Calculated properties

formula & space group & system & measured & method & remark & result \\
\hline
Y2ScPt6Pd3 & #12 & +1.5% biaxial strain in the (010) plane & - & PET-MAD-S 1.6 (machine-learned potential) & - & strain energy E_s 5.428 meV per atom; mean in-plane normal stress in the tension-positive convention 3.448 GPa \\
Ag5In & #189 & - & - & optB88-vdW & - & volume per atom 18.3 Å³ per atom \\
lithium peroxide & #136 & -0.8% uniaxial strain along [100] & unstrained LiO (P63/mmc): optical gap = 3.0 eV (powder, 295 K, UV/Vis diffuse reflectance) & DD-RSH-CAM & - & theoretical direct band gap 9.402 eV \\
SrLa2Hg3 & #123 & - & - & DFT-LDA & - & volume per atom 28.0 Å³ per atom \\
Si7C & #115 & -0.8% biaxial strain in the (110) plane & - & r2SCAN meta-GGA & - & lowest optical-branch frequency at the BZ center (negative for an imaginary mode) 122.5 cm-1; orientation-averaged phonon thermal conductivity at 300 K 39.42 W/m·K; κ_L (⊥ c, 300 K) 40.78 W/m·K; c-axis component of the lattice thermal conductivity tensor at 300 K 36.69 W/m·K; mean phonon thermal conductivity κ_ph at 300 K, excluding phonon-isotope scattering 40.62 W/m·K \\
MoN2F4 & #2 & +1.6% uniaxial strain along [100] & - & r2SCAN+rVV10 & - & length of lattice vector a 3.316 Å; lattice parameter b 4.439 Å; unit cell dimension c 7.560 Å; volumetric mass density 3.012 g/cc; mean nearest-neighbour distance 1.689 Å; shortest F–neighbor distance in the first coordination shell 1.874 Å \\
L12 Pt3Sn & - & - & - & DFT (PBEsol) & - & electronic density of states near the Fermi level (within about 0.4 eV) 0.338 states/eV per atom; highest phonon frequency at q = 0 for the cell used in the calculation 181.3 cm-1 \\
Hf2TaS2Se4 & #156 & - & - & r2SCAN+D3(BJ) & - & electronic density of states near the Fermi level (within about 0.2 eV) 0.286 states/eV per atom \\
Ta2WCN2 & #38 & - & - & r2SCAN meta-GGA & - & volume per atom 10.7 Å³ per atom \\
Cs2CdO2 & #139 & - & - & PBEsol+D3 & without LO-TO splitting & highest Γ-point phonon frequency 630 cm-1 \\
In4AlPAs4 & #44 & at 4.5 GPa & - & DD-PBE0 & - & theoretical bandgap 1.06 eV \\
Ba4RhAsBrCl & #10 & +2% uniaxial strain along [010] & - & r2SCAN meta-GGA & - & strain energy E_s 1.781 meV per atom; uniaxial stress (+ tensile, − compressive) 0.796 GPa \\